Calculations on monoclinic Ga13Pb2As12Sb3 (space group No. 8) (far pair) with LDA yield a net spin moment of the cell of 0.000 μB and a largest spin moment on one atom of 0.000 μB. With LDA, we obtain for orthorhombic K2Ni4Te3Se (space group No. 38) (remark: doubtful: it includes the strain energy of another functional's geometry) an energy of formation of -0.4 eV/atom. With LDA, we obtain for a (010)-oriented monoclinic GaAl3N2P2 surface (space group No. 8) (8.6 Å film) (remark: doubtful: it includes the strain energy of another functional's geometry) a surface energy of 0.6 J/m2. Calculations on a sulfur-on-arsenic substitution (site 2 of 3) in monoclinic In4Al3P4As3 (space group No. 8) (1 in 9) with r²SCAN yield a substitution energy of 0.2 eV. With PET-OMAD-S (machine-learned potential), we obtain for monoclinic La6BiSe5 (space group No. 12) a bulk modulus of 67 GPa. With r²SCAN, we obtain for a gallium-on-aluminum substitution (next to 2 Ir and 6 Rh) in monoclinic IrRh5Al6 (space group No. 12) (1 in 18) a density of states within about 0.4 eV of the Fermi level of 0.318 states/eV per atom. Calculations on a (11-20)-oriented rhombohedral CsBrF6 surface (space group No. 166) (8.6 Å film) with r2SCAN-L yield an ionization energy of 7.8 eV. Calculations on a sulfur-on-oxygen substitution (3-fold site) in a sheet of MnTeMoO6 (1 in 24) with HSE03 (remark: not the ground state) yield a calculated widest gap near the Fermi level of 1.939 eV, a calculated gap between filled and empty levels of 1.939 eV, a net spin moment of the cell of 20 μB and a largest spin moment on one atom of 4.387 μB. Calculations on cubic BaSrNiMoO6 (space group No. 216) with r2SCAN+rVV10 (remark: doubtful: the cell and its end members may not have kept one structure) yield an energy of mixing from Ba2NiMoO6 and Sr2NiMoO6 in the Fm-3m structure of 7.248 meV/atom. Calculations on rhombohedral SrCa2Zn9 (space group No. 166) with r²SCAN yield a bulk modulus of 59 GPa. With r²SCAN, we obtain for the (11-20) surface of Au3Ag2In (space group P-6m2) (4.4 Å film) (remark: doubtful) a work function of 4.8 eV. With PBEsol, we obtain for a neutral zinc-on-copper antisite (14-fold site) in orthorhombic Cu3ZnAl2 (space group No. 74) (24-atom cell, from the pure elements) a defect formation energy of 0.9 eV. With HSE06, we obtain for β-LiAlH4 a volume of 9 Å³/atom. Experimentally, LiAlH4 (P21/c) has a volume of 11.47 Å³/atom (diffraction). Calculations on trigonal Y2HfN3 (space group No. 164) with HSE06 yield a density of states within about 0.4 eV of the Fermi level of 0.157 states/eV per atom. With SevenNet-0+D3(BJ) (machine-learned potential), we obtain for an antimony-on-tellurium substitution in rhombohedral KYTe2 (space group No. 166) (1 in 14) a substitution energy of 1.5 eV. Calculations on a (110)-oriented full-Heusler MgPd2Sb surface (6.8 Å film) with HSE06 (remark: doubtful: it includes the strain energy of another functional's geometry) yield a surface energy of 0.9 J/m2. Calculations on a 2D sheet of monoclinic LuSbI6 (space group No. 5) (3 layers) with r2SCAN+D4 yield an electron affinity of 3.6 eV. Calculations on a (010)-oriented orthorhombic SrI2 surface (space group No. 61) (7.6 Å film) with r²SCAN yield a calculated band gap of 4.1 eV. With PET-OMat-S (machine-learned potential), we obtain for a (001)-oriented orthorhombic Y2Ge3 surface (space group No. 71) (8.3 Å film) a surface energy of 1.4 J/m2. Calculations on a tungsten-on-copper substitution in cubic Cu3AsS4 (space group No. 215) (1 in 12) with HSE06 yield a density of states within about 0.4 eV of the Fermi level of 0.206 states/eV per atom. Calculations on monoclinic Ta3WAs4 (space group No. 9) with r²SCAN yield an energy of formation of -0.4 eV/atom. Calculations on a film with its surfaces parallel to the (100) planes of TlCu3Se2 (about 14 Å thick, with Te for the outermost Se) with r²SCAN yield a density of states within about 0.2 eV of the Fermi level of 0.189 states/eV per atom. Calculations on tetragonal Pb3O4 (space group No. 135) with r²SCAN yield an energy of formation of -1.2 eV/atom. Experiment gives it a formation enthalpy of -734.7 kJ/mol (tetragonal, 298 K). With HSE06, we obtain for a (100)-oriented K2NiF4-type Ba2SnO4 surface (6.2 Å film) a mean distance to the nearest neighbour of 2.215 Å, a distance between the film's outermost nuclei of 4.157 Å and a shortest distance between two atoms of 2.032 Å.